Calculated properties

| Formula | Symmetry | System | Theory | Remark | Result | experiment |
|---|---|---|---|---|---|---|
| STO | Amm2 | - | PBEsol | doubtful: it includes the strain energy of another functional's geometry | formation enthalpy -3.23 eV atom⁻¹ | SrTiO3 (Pm-3m): formation enthalpy = -3.4666 eV/atom (298 K) |
| NbVW2 | C2/m | - | SevenNet-l3i5 (machine-learned potential) | - | Hill shear modulus 55.48 GPa; aggregate Young's modulus Y (VRH) 155.1 GPa; highest Gamma-point phonon wavenumber of the calculated cell 239.3 cm-1; total energy with respect to the P2/m configuration with 50% unlike-atom pairs -14.67 meV per atom; VRH Poisson's ratio 0.397; aggregate compressional wave velocity VP 4.942 km/s | - |
| YAlN2 | C2/m | - | PBE | - | lowest ω_opt(Γ) (< 0 if imaginary) 150.6 cm-1; average ε∞ 5.931; direction-averaged n(0) 2.435 | - |
| Ti2N2S | Cmc21 | - | PBE | - | theoretical minimum vertical band gap 1.437 eV | - |
| Li2NbBiO6 | R3 | -1.5% biaxial strain in the (0001) plane | PBE | doubtful | hole effective mass (harmonic mean over directions) 2.044 m₀ | - |
| monoclinic hafnia | P21/c | biaxial ε∥ = -1.5%, (100) plane | PBEsol | - | E(ε) − E(0) 6.421 meV per atom; mean biaxial stress (tension positive) -6.100 GPa | - |
| Ti4AlGeC2 | P-6m2 | - | LDA | - | theoretical Eg 0.00 eV | - |
| Li2TaOsO6 | R3 | biaxial ε∥ = +2.4%, (0001) plane | PBE | - | net magnetization 0.26 μB/atom | - |
| InVSi2S2 | P4mm | - | PBE | - | density of states within about 0.2 eV of the Fermi energy 0.484 states/eV per atom; DOS spin polarization near EF 44.22 %; maximum site-projected spin moment 0.726 Bohr magnetons | - |
| Ag3Ti3CrO8 | R-3m | - | PBE+U | - | maximum site-projected spin moment 2.910 Bohr magnetons | - |
| K6CSe | P-6m2 | - | PBEsol | - | atomic volume 34.5 Å³/atom | - |
| HfSe2 | P42/nmc | - | PBEsol | without LO-TO splitting | top zone-centre optical mode 233 cm-1 | - |
| Sr3VMnO8 | R3m | (0001) plane strained biaxially by +3%, remaining dimensions unchanged | LDA+U | - | theoretical Eg 1.68 eV | - |
| anatase (titania) | - | - | r2SCAN0 | - | theoretical Eg 4.78 eV | band gap = 3.2 eV (anatase) |
| HfZr | P-6m2 | +2% biaxial strain in the (0001) plane | PBEsol | - | a-axis length 3.231 Å; c 4.989 Å; volumetric mass density 9.930 g/cm^3; mean nearest-neighbor separation 3.115 Å; min. Zr–1NN distance 3.115 Å; largest Zr–ligand distance in the first coordination shell 3.231 Å | - |
| Co7Cu | C2/m | +0.5% strain applied along the [001] axis | PBEsol | - | density of states within about 0.2 eV of the Fermi energy 1.079 states/eV per atom; DOS spin polarization near EF -71.76 %; maximum site-projected spin moment 1.670 Bohr magnetons; E(ε) − E(0) 0.086 meV per atom; uniaxial tensile stress (negative in compression) 0.847 GPa | - |
| Li2SO3 | Cc | - | LDA | - | lowest ω_opt(Γ) (< 0 if imaginary) 106.0 cm-1; average ε∞ 2.933; direction-averaged n(0) 1.713 | - |
| X1-lutetium oxyorthosilicate | - | (001) plane strained biaxially by -2.25%, remaining dimensions unchanged | PET-OMat-S (machine-learned potential) | - | E(ε) − E(0) 15.45 meV per atom; mean biaxial stress (tension positive) -9.454 GPa | - |
| Zn4TeO7 | F-43m | - | PET-MAD-S 1.6 (machine-learned potential) | - | aggregate compressional wave velocity VP 5.907 km/s; speed of sound (shear waves, polycrystal) 2.518 km/s; Debye temperature derived from elastic moduli 359.2 K | - |
| NbSnTe4 | - | nanosheet | PBEsol | - | formation enthalpy -0.17 eV atom⁻¹ | - |
| AgBiPCl | - | nanosheet, under an in-plane biaxial strain of +2% | LDA | doubtful | IP 4.23 eV | - |
| ordered HgS0.25Se0.25Te0.5 | P-42m | - | r2SCAN0 | doubtful: the run may have ended in a false, metastable or unconverged electronic or spin state | theoretical minimum vertical band gap 0.525 eV | - |
| HgFe5O8 | I-4m2 | - | r2SCAN | - | net magnetization 0.30 μB/atom | - |
| VAsBr | P3m1 | -2% strain applied along the [1-100] axis | PBE+D3(BJ) | - | mean ε_trans 0.512 % | - |
| Sr4CrTaO8 | Cmmm | - | r2SCAN | - | net magnetization 0.00 μB/atom | - |
| K2TaBiO6 | P4/mmm | - | MACE-MPA-0 (machine-learned potential) | - | Hill shear modulus 80.12 GPa; aggregate Young's modulus Y (VRH) 193.7 GPa; stiffness matrix element C11 270.4 GPa; stiffness matrix element C12 42.02 GPa; stiffness matrix element C13 29.42 GPa; stiffness matrix element C33 255.7 GPa | - |
| SrAg2Si2 | I4/mmm | - | PBE+D3 | - | density of states within about 0.2 eV of the Fermi energy 0.285 states/eV per atom | - |
| Hf2Zr3VN6 | P3m1 | - | PET-OMAD-S (machine-learned potential) | - | stiffness matrix element C44 111.9 GPa; VRH Poisson's ratio 0.271; aggregate compressional wave velocity VP 6.670 km/s; speed of sound (shear waves, polycrystal) 3.738 km/s; Debye temperature derived from elastic moduli 556.3 K | - |
| Ti2Co3Ag | R-3m | - | optB88-vdW | - | theoretical Eg 0.00 eV | - |
| Hf4C3N | R-3m | - | PBE | - | atomic volume 12.4 Å³/atom | - |
| ordered Mg0.625Zn0.375S | R3m | 2.5 GPa | PBE | - | a-axis length 3.606 Å; c 72.65 Å; volumetric mass density 3.496 g/cm^3; mean nearest-neighbor separation 2.561 Å; min. Mg–1NN distance 2.566 Å; largest Mg–ligand distance in the first coordination shell 2.639 Å | - |
| copper | Fm-3m | - | PBE | - | density of states within about 0.2 eV of the Fermi energy 0.304 states/eV per atom; average Fermi velocity 10.91 10⁵ m/s; Hill shear modulus 50.55 GPa; aggregate Young's modulus Y (VRH) 135.3 GPa; stiffness matrix element C11 174.4 GPa; stiffness matrix element C44 78.29 GPa | shear modulus = 44 GPa (approximate), Young's modulus = 120 GPa (hard drawn), C11 = 168 GPa (fcc, single crystal), C44 = 75.4 GPa (single crystal, 298 K, adiabatic) |